Simulation summary

Calculations on Ni9Nb5Ti in Cm, #8 with HSE06 yield a N(E) within ~0.4 eV of EF of 0.627 states/eV per atom.

With SevenNet-l3i5+D3(BJ) (machine-learned potential), we obtain for PtSrBa in F-43m, #216 an arithmetic mean of the Voigt and Reuss shear moduli of 9.98 GPa, a polycrystalline Young's modulus (Hill) of 27.12 GPa, a C11 of 62.22 GPa, a C12 of 16.87 GPa, a C44 of 5.34 GPa and a Poisson's ratio (Voigt–Reuss–Hill average) of 0.359.

With r2SCAN+SOC, we obtain for V_Zn (q = 0) in ZnIr2Hf in Fm-3m, #225 (32-atom simulation cell) (remark: doubtful) a N(E) within ~0.4 eV of EF of 0.245 states/eV per atom.

Calculations on Bi_Sn (site 1 of 3) in Sn4AgIr3Ba2 in C222, #21 (1 of 12 replaced) with HSE06 yield a substitution energy of 0.35 eV.

With BEEF-vdW, we obtain for V_Bi (q = 0) in BiAu3Sr2 in Fmmm, #69 (36-atom simulation cell) a N(E) within ~0.4 eV of EF of 0.393 states/eV per atom.

With PBEsol, we obtain for TaPt in Cmcm a min. optical phonon freq. at Γ (imag. as negative) of 87.05 cm-1.

With WC, we obtain for CaSnO3 in Cmcm a mean atomic volume of 12.4 Å³ per atom. Experimentally, CaSnO3 (Pm-3m) has a volume of 10.97 Å³/atom (diffraction).

Calculations on Ga_Sn (next to 12 Nb) in Sn3Nb10Ta2As in Pmmm, #47 (1 of 6 replaced) with r²SCAN yield a substitution energy of 0.10 eV.

With r2SCANh, we obtain for Se_Te (3-fold site) in Bi3Te2S in P-3m1, #164 (1 of 16 replaced) a computed gap between the highest occupied and lowest unoccupied levels of 0.113 eV.

Calculations on H_i (q = 0) in Ti3Nb2C5 in C2/m, #12 (30-atom simulation cell) with HSE06 yield a N(E) within ~0.4 eV of EF of 0.232 states/eV per atom.

With HSE06, we obtain for Pb4Si4Ge3C5 in Imm2, #44 (remark: doubtful: it includes the strain energy of another functional's geometry) an enthalpy of mixing ΔH_mix from the Amm2 end members PbSiGe2 and PbSiC2 of 66.47 meV per atom.

With r²SCAN, we obtain for V_Pd (q = 0) (site 2 of 5) in CuPd14Mn in P4/mmm, #123 (32-atom simulation cell) a N(E) within ~0.4 eV of EF of 1.071 states/eV per atom, a spin polarization P close to the Fermi level of -18.77 %, a net μ_spin per cell of 16.85 Bohr magnetons and a maximum local spin moment of 4.287 Bohr magnetons.